First-principles data

Within DFT (PBE), LiAlW2N4 in P-3m1 is found to have a volume per atom of 9.4 A^3/atom. monoclinic CrMn2Mg2O8 in Cm, #8 was studied in r2SCAN+U, where its volume per atom equals 10.8 A^3/atom. Within r2SCAN meta-GGA, Co12Pt4C in Im-3m is found to have a volume per atom of 11.6 A^3/atom. Within r2SCAN+U, monoclinic VFeF4 in P2_1/c, #14 is found to have a volume per atom of 12.4 A^3/atom. Within r2SCAN+rVV10, RbCd4Sb3 in Cmcm is found to have a volume per atom of 30.9 A^3/atom. Within DFT (PBEsol), rhombohedral MnPtC2N2 in R-3m, #166 is found to have a volume per atom of 11.4 A^3/atom. Experiment gives NaPN2 (I-42d) a volume of 10.78 Å³/atom (diffraction). orthorhombic NaPN2 in Pna2_1, #33 was studied in r2SCAN meta-GGA, where its volume per atom equals 10.8 A^3/atom. Within r2SCAN meta-GGA, Y3Pd2Zn2Si4 in C2/m is found to have a volume per atom of 17.8 A^3/atom. Within r2SCAN meta-GGA, orthorhombic Nb2CsO4 in Pmc2_1, #26 is found to have a volume per atom of 16.2 A^3/atom. Pd2PtAu in R-3m was studied in r2SCAN meta-GGA, where its volume per atom equals 15.6 A^3/atom. Within r2SCAN meta-GGA, monoclinic FePb2SbO6 in C2, #5 is found to have a volume per atom of 14.0 A^3/atom. In the lab, Sr5Cd3 (I4/mcm) shows a volume of 39.42 Å³/atom (diffraction). Sr5Cd3 in I4/mcm was studied in r2SCAN meta-GGA, where its volume per atom equals 39.5 A^3/atom. Within r2SCAN+rVV10, tetragonal TiIn2Cu2S4 in P4_2/mcm, #132 is found to have a volume per atom of 21.4 A^3/atom. Measurements on Mn2B (I4/mcm) find a volume of 9.29 Å³/atom (diffraction). orthorhombic Mn2B in Fddd was studied in DFT (PBE), where its volume per atom equals 8.9 A^3/atom. cubic Al3Ir4Fe in Im-3m, #229 was studied in r2SCAN meta-GGA, where its volume per atom equals 13.4 A^3/atom. Within r2SCAN meta-GGA, PbMg(CO3)2 in R-3 is found to have a volume per atom of 11.6 A^3/atom. Within r2SCAN meta-GGA, cubic Be4MnV in F-43m, #216 (no spin) is found to have a volume per atom of 8.8 A^3/atom. tetragonal Be2Pd2Ru in I4/mmm, #139 was studied in r2SCAN meta-GGA, where its volume per atom equals 11.7 A^3/atom. Experiment gives Li2PtF6 (P21/c) a volume of 11.02 Å³/atom (diffraction). Li2PtF6 in P-31m was studied in r2SCAN+rVV10, where its volume per atom equals 11.3 A^3/atom. Experimentally, ZnLaCsTe3 (Cmcm) has a volume of 37.97 Å³/atom (153 K, diffraction). Within DFT (PBE), orthorhombic ZnLaCsTe3 in Cmcm, #63 is found to have a volume per atom of 40.6 A^3/atom. orthorhombic HfCaRbF7 in Cmcm, #63 was studied in HSE06 hybrid DFT, where its volume per atom equals 16.6 A^3/atom. Within DFT (PBE), orthorhombic Pt3Cs2Se4 in Fmmm, #69 is found to have a volume per atom of 31.5 A^3/atom. trigonal Zn2CaN2 in P-3m1, #164 was studied in r2SCAN+rVV10, where its volume per atom equals 12.1 A^3/atom. Within r2SCAN meta-GGA, Tl2ReI6 in Fm-3m is found to have a volume per atom of 39.2 A^3/atom.